First-principles data

Within SevenNet-0 (machine-learned potential), Cu2CoSnSe4 (C2) is found to have an atomic volume of 23.1 Å^3/atom. When Cu2CoSnSe4 (I-42m) is measured, the volume is 22.72 Å³/atom (diffraction). TlSe-type TlInS2 (I4/mcm) was studied in LDA, where its calculated E_gap equals 0.49 eV. Measurements on TlInS2 (C2/c) find a band gap of 2.2 eV (indirect). Pb3Si3Sb8 (Pm) was studied in PET-MAD-S 1.6 (machine-learned potential), where its lowest optical-branch frequency at the BZ center (negative for an imaginary mode) equals -25.89 cm⁻¹. ThGa12 (Fm-3m) was studied in r2SCAN+SOC, where its calculated E_gap equals 0.00 eV.